GFN1-xTB (tight binding) run on Se4 Ti3 [P6₃/m] (remark: doubtful: it relaxed to a cell whose proportions differ from the given one's by over 8%) finished: density of states within about 0.4 eV of the Fermi energy = 2.354 states/eV per atom
DFT (PBE) run on Fe2 Ta1 [P6₃/mmc], Sn substitutional on Ta (Sn_Ta), substituted fraction x = 1/12 finished: a-axis lattice constant = 4.801 Å, cell parameter along the c axis = 7.853 Å, ⟨d⟩ from the doped site to its 16 NNs = 2.868 Å, volume change per atom = 0.753 %
RPBE run on ZrTiO₄ (zirconium titanate) [Pmc2₁], (110)-oriented surface, 7.2 Å thin film finished: ionisation energy = 7.30 eV
rev-vdW-DF2 run on tetragonal iron telluride, freestanding sheet, 2-layer finished: workfunction = 4.55 eV; vs experiment: FeTe (P4/nmm): work function = 4.43 eV (film, 10 layers, (001) face, UPS)
DFT (PBE) run on TlAlF4 [I4/mcm], Ge substituting for Al, 1 in 4 finished: total spin moment ms of the cell = 1 μB, largest local magnetic moment (spin contribution) = 0.392 μB
DFT (PBE) run on Co1 Ni2 Si6 (100) surface [I4/mmm], 7.6 Å thin film finished: workfunction = 4.96 eV
PBE+D3(BJ) run on γ-GaSe [R3m], S substituting for Se (site 2 of 2), 1 in 14 finished: a-axis lattice constant = 3.759 Å, cell parameter along the c axis = 23.72 Å, ⟨d⟩ from the doped site to its 3 NNs = 2.362 Å, volume change per atom = -0.854 %
PET-OMat-S+D3(BJ) (machine-learned potential) run on Cd1 Sb2 Zr1 [P3m1], neutral Sb interstitial (Sbᵢ), 36-atom cell, μi = μi(pure element) finished: formation energy E_f = 0.22 eV